At the DFT-LDA level, a sheet of SnSSe shows a theoretical band gap of 0.83 eV.
According to RPBE, KBiZr₂O₆ in Pmm2 has a theoretical minimum direct energy gap of 3.417 eV.
At the GGA-PBE level, Na2CdSnO4 in P-6m2 shows a hole effective mass m_h* harmonically averaged over directions of 3.777 m_e.
At the r2SCAN meta-GGA level, CsCl-type SiRu in Pm-3m shows a DOS near E_F (about ±0.2 eV) of 0.130 states/eV per atom.
At the HSE06@PBE level, AlBN₂ in Amm2 shows a theoretical minimum direct energy gap of 4.538 eV.
According to rev-vdW-DF2, BVO₄ in Cmmm has a lattice parameter a of 5.961 Å, a lattice parameter b of 6.595 Å, a unit-cell edge length c of 2.548 Å, a density of 4.169 g/cm^3 and an average nearest-neighbor distance of 1.733 Å.
At the PET-OMAD-S (machine-learned potential) level, ZrTi2O in Cmmm (+5.4% shear strain between [001] and [100]) shows an elastic strain energy of 5.121 meV per atom and a σ_shear of 2.106 GPa.
According to r2SCAN meta-GGA, M'-LuTaO₄ has a theoretical minimum direct energy gap of 4.896 eV.
According to GGA-PBE, rutile WO₂ has a density of 10.63 g/cm^3, an average nearest-neighbor distance of 1.982 Å, a lattice parameter a of 4.996 Å, a unit-cell edge length c of 2.700 Å and an average distance from the W site to its 6 nearest neighbors of 2.031 Å. In the lab, WO2 (P21/c) shows a density of 11.05 g/cm³.
At the GGA-PBEsol level, WMoS2Se2 in P-6m2 (-1.5% biaxial strain in the (0001) plane) shows a theoretical minimum direct energy gap of 0.908 eV. Measurements on WMoS2Se2 (alloy, P63/mmc) find an optical gap of 1.74 eV (nanostructure, UV-Vis absorbance).
At the GW (G₀W₀@PBE) level, RbO₃Cl in R3m (remark: doubtful: the step to a band edge, which was taken from another method's bands, may not hold here) shows a theoretical band gap of 8.64 eV.
At the GGA-PBE level, MgMn₆Ga₃As₃ in P-6m2 shows a theoretical band gap of 0.00 eV.